When tetragonal MgZnSnO₄ (P4₁22) (gap: G0W0) is calculated with the Bethe-Salpeter equation (on r2SCAN's bands, from G0W0's gap), the calculated first bright exciton energy (based on the G0W0 gap) is 4.66 eV.
When PtSO4 (C2/c) is calculated with DFT (r2SCAN), the E_form is -0.96 eV atom⁻¹.
We ran DFT (r2SCAN) on the (101) surface plane of tetragonal Fe₃Ni₂ (I4/mmm) and found that its E_surf is 2.56 J/m^2.
We ran r2SCAN+rVV10 on tetragonal KCdSb (P4/nmm) and found that its volumetric mass density is 4.82 g/cc, its energy above the lowest-energy combination of other phases is 6 meV/atom and its cohesive energy is 2.20 eV atom⁻¹.
When orthorhombic HfCrSi (Pnma) is calculated with DFT (r2SCAN), the atomic volume is 15.8 Å³/atom.
When Co(NO3)2·2H2O (P21/c) is calculated with r2SCAN+U+rVV10, the volumetric mass density is 2.60 g/cc and the energy above the lowest-energy combination of other phases is -17 meV/atom.
When monoclinic NaInSi₂O₆ (C2/c) is calculated with hybrid DFT (HSE06), the HSE06 BTE lattice thermal conductivity κ_L in the best-conducting direction at 300 K is 6.03 W/m-K.
We ran DD-r2SCANH with spin-orbit coupling on orthorhombic Na₂PdS₂ (Cmc2₁) and found that its DD-r²SCANH direct–fundamental gap difference E_g,dir − E_g is 0.54 eV.
We ran r2SCAN+U on orthorhombic RaCu(PO₄)F (P2₁2₁2₁) and found that its r2SCAN+U BTE phonon MFP at 50% thermal conductivity accumulation at 300 K is 33.5 nm and its four-phonon contribution to the total scattering rate of heat-carrying phonons at 300 K (BTE, r2SCAN+U) is 9.8 %.
We ran hybrid DFT (HSE06) on orthorhombic ZnAlSbTe (Pmn2₁) and found that its valence band complexity factor N_v*K* from HSE06 is 1.2, its smallest eigenvalue of the HSE06 hole effective mass tensor is 0.29 m₀, its largest principal hole effective mass (HSE06) is 0.67 m₀, its smallest HSE06-calculated vertical energy distance from the hole band to the next band near the VB edge is 0.03 eV, its assured hole complexity factor calculated with the HSE06 hybrid functional is 1.2 and its assured DOS mass m_d* for holes from HSE06 is 0.48 m₀.
We ran r2SCAN+rVV10 on orthorhombic HfSiTe₃ (Pnma) and found that its E_form is -0.46 eV atom⁻¹.
When In4Se3 (Pnnm) is measured, the thermal conductivity is 0.84 W/(m K) (polycrystal, 323 K, less the electrons' part, laser flash). When orthorhombic tetraindium triselenide (Pnnm) (temperature: 300) is calculated with DFT-PBEsol, the lattice thermal conductivity along the most conductive direction at 300 K from the Boltzmann transport equation with PBEsol is 0.95 W/m-K, the orientation-averaged κ_ph at 300 K with all elements monoisotopic, from PBEsol Boltzmann transport is 0.65 W/m-K, the PBEsol-BTE ratio of four-phonon to total scattering for heat-transporting modes at T = 300 K is 17.0 %, the MFP above which phonons contribute half of κ_L at 300 K from the Boltzmann transport equation with PBEsol is 15.6 nm, the a-axis lattice thermal conductivity at 300 K (BTE, PBEsol) is 0.52 W/m-K and the lattice thermal conductivity along the b axis at 300 K from the Boltzmann transport equation with PBEsol is 0.46 W/m-K.